[GFN1-xTB (tight binding)] PbSi₃C₄ (P3m1): average electron effective mass = 0.42 m0
[GGA-PBE] SmSbTe (P4/nmm), (110) in-plane biaxial strain of +2%: density of states N(E) averaged over approximately E_F ± 0.2 eV = 2.506 states/eV per atom, spin polarization P close to the Fermi level = 78.76 %, maximum atom-resolved spin moment = 5.341 μ_B, strain-induced change in total energy = 6.830 meV/atom, mean in-plane stress σ_∥ (positive = tensile) = 1.791 GPa
[r2SCAN+D3(BJ)-ATM] InGaS₃ (R32): average electron effective mass = 0.10 m0
[r²SCAN] MgNb₂O₆ (P2/c) (remark: doubtful: it includes the strain energy of another functional's geometry): energy relative to the Pbcn ordering = 89.65 meV/atom
[r²SCAN] Ta₃W₃N₄ (P4mm), +2.25% uniaxial strain parallel to [001]: density of states N(E) averaged over approximately E_F ± 0.2 eV = 0.246 states/eV per atom, axial stress under uniaxial loading (tensile positive) = 8.745 GPa
[PBE+U] La₂CoGaO₆ (R3̄): net spin moment = 0.00 Bohr magnetons per atom
[PW91] scheelite-type HfSiO₄: calculated energy band gap = 4.77 eV; vs lab value: HfSiO4 (amorphous): band gap 6.0 eV
[r²SCAN] NiAs-type CrTe, magnetic ordering: ferromagnetic: cell volume per atom = 23.7 A^3/atom; vs lab value: CrTe (P63/mmc): volume 21.31 Å³/atom (diffraction)
[GGA-PBE] CaY (Pm3̄m), -1% uniaxial strain parallel to [110]: ρ_calc = 3.009 g/cm^3, average nearest-neighbor distance = 3.583 Å, minimum first-shell distance around Ca = 3.583 Å, maximum distance from Ca to its first-shell neighbors = 3.596 Å, average transverse strain = 0.363 %
[PBE+U] Re2MnO6 (P42/mnm): maximum atom-resolved spin moment = 4.560 μ_B
[GFN1-xTB (tight binding)] CuPt-ordered InP₀.₅As₀.₅ (remark: without LO-TO splitting): highest-frequency Γ mode without LO–TO splitting = 326 cm^-1
[WC] rock-salt AgCl (Fm3̄m): hole conductivity effective mass (directional harmonic mean) = 0.712 m0
[r²SCAN] Ti₂Ru₄PtAl₃ (R3m), +1.5% uniaxial strain parallel to [0001]: cell length a = 4.266 Å, cell parameter along the c axis = 26.59 Å, ρ_calc = 9.226 g/cm^3, average nearest-neighbor distance = 2.592 Å, minimum first-shell distance around Ru = 2.559 Å, maximum distance from Ru to its first-shell neighbors = 3.055 Å
[r2SCAN+SOC] RbF (Fm3̄m), in the unit cell of CsF: calculated energy band gap = 5.38 eV; vs lab value: unstrained RbF (rock salt, Fm-3m): band gap 10.3 eV (mostly low-temperature values)
[GGA-PBE] TiTaSi₂ (Immm), (010) in-plane biaxial strain of +3%: maximum distance from Si to its first-shell neighbors = 2.952 Å, relative change in the (010) interplanar spacing = -3.209 %
[PET-MAD-S 1.6 (machine-learned potential)] ordered Hf₀.₅Zr₀.₅TaS₄ (P422): cell volume per atom = 19.8 A^3/atom
[PET-OMAD-S (machine-learned potential)] InBAs2 (P-4m2): stiffness matrix element C44 = 52.90 GPa, ν_VRH = 0.296, Vickers hardness H_V from an empirical formula = 5.696 GPa, aggregate compressional wave velocity V_P = 4.780 km s⁻¹, S-wave velocity of the polycrystalline material = 2.574 km s⁻¹, θ_D^el = 314.7 K
[PET-OMAD-S (machine-learned potential)] ordered Sn₀.₅Ge₀.₅Se₀.₇₅Te₀.₂₅ (P4/mmm), pressurized to 1 GPa: cell volume per atom = 24.7 A^3/atom
[GFN1-xTB (tight binding)] ordered Sn₀.₂Si₀.₈C (R3m), +3% uniaxial strain parallel to [112̄0]: calculated energy band gap = 1.79 eV
[PBEsol+U] tetragonal BaTiO3 (P4mm), at 2 GPa (remark: doubtful): lowest optical phonon frequency at Γ (imaginary shown as negative) = 155.4 cm^-1
[MACE-MPA-0 (machine-learned potential)] MoAg (Cmmm), +2.4% uniaxial strain along [100]: strain-induced change in total energy = 0.765 meV/atom, axial stress under uniaxial loading (tensile positive) = 0.576 GPa
[HSE06@PBE] LaSb₅O₁₂ (R3̄m): calculated energy band gap = 4.56 eV
[GGA-PBEsol] ordered SnPtS₂Te₁.₅Se₀.₅, isolated sheet, ε_xx = +4.5%, other strain components zero, x ∥ shortest lattice vector: average nearest-neighbor distance = 2.530 Å, thickness between the outermost atoms = 3.504 Å, minimum first-shell distance around Te = 2.663 Å, maximum distance from Te to its first-shell neighbors = 2.919 Å
[GGA-PBE] Ba₂SrMn₅ (Ama2): cell length a = 13.11 Å, b = 10.58 Å, cell parameter along the c axis = 6.043 Å
[GGA-PBE] In3Ga2Al3N8 (P3m1): cell volume per atom = 12.9 A^3/atom
[PET-OMat-S (machine-learned potential)] BaTiPt4 (F-43m): E_f = -0.37 eV per atom
[GGA-PBEsol] GeSSe, isolated sheet (remark: doubtful): electron affinity = 5.55 eV
[GGA-PBE] β-CoAl: E_f = -0.59 eV per atom; vs lab value: formation enthalpy -110.5 kJ/mol, or -0.5726 eV/atom (cubic, 298 K)
[LDA] ZrS₂O₆ (Pa3̄) (remark: doubtful: it includes the strain energy of another functional's geometry): E_f = -2.26 eV per atom
[GGA-PBEsol] GeSi₂ (Imm2), (001) in-plane biaxial strain of +1.6%: maximum distance from Si to its first-shell neighbors = 2.416 Å, relative change in the (001) interplanar spacing = -1.255 %
[GGA-PBEsol] ZnCd3S4 (Cm), +1% uniaxial strain along [001]: cell length a = 14.92 Å, b = 4.001 Å, cell parameter along the c axis = 7.060 Å, ρ_calc = 4.741 g/cm^3, average nearest-neighbor distance = 2.423 Å, minimum first-shell distance around S = 2.345 Å
[GGA-PBE] ordered Si₀.₅Ge₀.₅ (Pmma), -2.4% [001] uniaxial strain, lateral dimensions fixed (remark: without LO-TO splitting): highest-frequency Γ mode without LO–TO splitting = 480 cm^-1; vs lab value: Si0.5Ge0.5 (diamond-type random alloy, Fd-3m): highest zone-centre phonon 490 cm⁻¹ (film, 300 K, Raman scattering)